First-principles data

hexagonal barium gallium silicide Ba2Ga3Si [P6/mmm], -2% biaxial strain in the (11-20) plane by optPBE-vdW → volume 27.5 Å³/atom
BaTiO3 [Amm2] by DFT-r2SCAN → volume 13.0 Å³/atom; vs expt.: volume = 12.85 Å³/atom (diffraction)
rhombohedral Hf-Mn-Fe compound Hf2Mn3Fe [R-3m], -1% uniaxial strain along [0001] by DFT-PBEsol → volume 13.5 Å³/atom
Cd3HgBe2Te6 [P3m1] by DFT-HSE06 (remark: without LO-TO splitting) → highest zone-center phonon frequency 483 cm-1